Simulation summary

At the LDA level, γ-TiCu in P4/nmm shows a volume of 13.3 Å³ per atom. In the lab, TiCu (P4/nmm) shows a volume of 14.22 Å³/atom (diffraction). At the OFR2 level, rock-salt InAs in Fm-3m (-4.5% uniaxial strain along [110]) (remark: doubtful) shows an energy relative to the unstrained cell of 12.52 meV/atom. At the EAM (force field) level, TaNi$_5$ in No. 65 (-1.5% biaxial strain in the (001) plane) shows a volume of 11.4 Å³ per atom. According to HSE06, TiRu3C in Pm-3m (on the lattice of ZrRu3C) has a theoretical band gap of 0.00 eV. At the RPA@r²SCAN level, NbSi in No. 63 shows a formation energy of -0.55 eV per atom. At the r²SCAN level, tau-MnAl in P4/mmm (remark: without LO-TO splitting) shows a highest zone-center phonon of 326 cm⁻¹. According to GGA-PBEsol, Mn$_5$Si in No. 65 has a volume of 10.6 Å³ per atom. According to r²SCAN, Sc3In2N5 in C2/m has a formation energy of -1.25 eV per atom. At the rVV10 level, GeSbSe$_3$ in No. 148 shows a lowest optical phonon at the zone centre (negative if imaginary) of 34.53 cm⁻¹. At the r²SCAN level, Ti$_2$Ag$_3$ in No. 12 (remark: doubtful: two programs disagree under PBEsol) shows a density of states within about 0.2 eV of the Fermi level of 0.672 states/eV per atom and a largest spin moment on one atom of 1.391 μB. According to GGA-PBEsol, ScAlO$_3$ (scandium orthoaluminate) in No. 11 (-3% biaxial strain in the (100) plane) has an energy relative to the unstrained cell of 16.58 meV/atom and a mean in-plane stress, positive in tension of -7.628 GPa. According to PET-OMat-S (machine-learned potential), SrCa$_3$Pt$_6$Cu$_2$ in No. 160 has a transverse speed of sound in a polycrystal of 2.078 km/s and an elastic Debye temperature of 260.1 K. According to HSE06+D3, Se$_5$S$_3$ in No. 1 (at 4 GPa) has a theoretical band gap of 1.88 eV. At the WC level, Ag$_2$RhCu in No. 99 shows a volume of 14.7 Å³ per atom. At the GGA-PBEsol level, Ag4AuSn in C2 shows a theoretical band gap of 0.00 eV. At the r²SCAN+D3(BJ) level, Sn$_2$HfGeP$_4$ in No. 8 shows a volume of 25.7 Å³ per atom. According to r²SCAN, HgInCl in No. 216 has a volume of 32.2 Å³ per atom. At the HSE06 level, W$_2$MoB$_2$ in No. 127 shows a formation energy of -0.33 eV per atom. At the LDA+U level, Li$_5$CuO$_4$ in No. 12 (remark: doubtful) shows a hole mass (harmonic mean over directions) of 2.887 m_e. According to HISS, BaAgGa$_3$ in No. 42 has a volume of 23.1 Å³ per atom. At the PET-MAD-S 1.6 (machine-learned potential) level, RhPdZnAl in No. 99 shows a lowest optical phonon at the zone centre (negative if imaginary) of 119.0 cm⁻¹. According to PET-OMat-S (machine-learned potential), InAl$_2$P$_2$Sb in No. 8 has an elastic Debye temperature of 334.7 K. At the PBEsol+D3(BJ) level, BeCuGaTe3 in Cm shows a hole mass (harmonic mean over directions) of 0.227 m_e. At the LAK level, Rb$_5$AuO$_2$Te in No. 123 (remark: doubtful) shows a hole mass (harmonic mean over directions) of 2.285 m_e. At the GGA-PBEsol level, Hf$_2$GaC in No. 160 (remark: without LO-TO splitting) shows a highest zone-center phonon of 616 cm⁻¹. According to PBEsol+SOC, CoWMo$_6$ in No. 12 (remark: not the ground state) has a magnetic moment of 0.23 μB per atom. According to MACE-MPA-0 (machine-learned potential), Sc$_4$PdAg$_3$ in No. 123 (remark: without LO-TO splitting) has a highest zone-center phonon of 183 cm⁻¹. At the r²SCAN level, Ga2Se3 in R-3c shows a density of 5.803 g/cm³, a mean distance to the nearest neighbour of 2.532 Å, a lattice constant a of 6.505 Å, a lattice constant c of 17.64 Å and a mean distance from the Se site to its 4 nearest neighbours of 2.609 Å. At the r²SCAN level, Ba$_2$CuAgO$_8$ in No. 1 shows a highest zone-centre vibration of the computed cell of 1210 cm⁻¹ and an energy of mixing from BaCuO4 and BaAgO4 in the P-1 structure of 4.974 meV/atom. According to HSE06, V$_2$Ta$_3$ in No. 166 (remark: without LO-TO splitting) has a highest zone-center phonon of 234 cm⁻¹. At the GGA-PBEsol level, SrAgIn$_2$Ge in No. 107 shows a phonon-limited resistivity at 300 K of 16.2 μΩ cm. At the GGA-PBEsol level, Cu$_2$PbSe$_2$Te in No. 44 shows a theoretical band gap of 0.00 eV.